Computed values

When Ga2In6Se5Te3 (No. 6) is calculated with PBE0@PBE, the computed bandgap energy is 1.41 eV. When a sheet of WSSe (R3m) (2 layers) is calculated with HSE06@PBE, the computed bandgap energy is 1.47 eV. In experiments on WSSe (R3m), the optical gap is 1.77 eV (film, 1 layer, 295 K, micro-photoluminescence peak). We ran HSE06@PBE on the (11-20) facet of alpha-GeTe (4.2-Å-thick slab) and found that its computed bandgap energy is 0.98 eV. In experiments on bulk GeTe (R3m), the optical gap is 0.5 eV. When the (001) surface of stishovite (SiO2) (P42/mnm) (9.4 Å film) is calculated with HSE06@PBE, the computed bandgap energy is 4.49 eV. As measured, bulk SiO2 (P42/mnm) has an optical gap of 8.75 eV (single crystal, 290 K, optical absorption threshold). We ran PBE on the (100) facet of NaSn2 (No. 69) (9.3-Å-thick slab) and found that its computed bandgap energy is 0.00 eV. We ran HSEsol on O10PdPtSe4 (No. 2) and found that its computed bandgap energy is 2.26 eV. We ran r2SCAN on TiSn3O8 (R-3) and found that its computed bandgap energy is 2.35 eV. When the (10-10) facet of WZ AsIn (18.7-Å-thick slab) is calculated with PBE0+D3(BJ), the computed bandgap energy is 1.57 eV. Measurements on AsIn (wurtzite, P63mc) find a band gap of 0.44 eV (nanostructure, 300 K, polarized photocurrent spectroscopy). We ran PBE on RuRh2CoAl4 (P4mm) and found that its computed bandgap energy is 0.00 eV. We ran PBEsol on the (001) facet of CrN5Nb4 (No. 139) (11.0-Å-thick slab) (remark: not the ground state) and found that its computed bandgap energy is 0.00 eV. We ran PBEsol on CaCdO4Zn2 (No. 38) and found that its computed bandgap energy is 0.80 eV. We ran PBE+D3(BJ) on AsO2Rb (No. 57) and found that its computed bandgap energy is 3.63 eV. When a free-standing 2D crystal of BiSbSeTe2 (No. 160) (3-layer) is calculated with r2SCAN, the computed bandgap energy is 0.42 eV. We ran r2SCAN on a slab cut parallel to the (001) plane of Ti (thickness ≈ 12 Å) and found that its computed bandgap energy is 0.00 eV. When the (010) surface of In3Ga2P3As2 (Imm2) (4.0 Å film) is calculated with r2SCAN, the computed bandgap energy is 1.66 eV. When Be4CdS3Se2 (No. 160) is calculated with HSE06, the computed bandgap energy is 3.12 eV.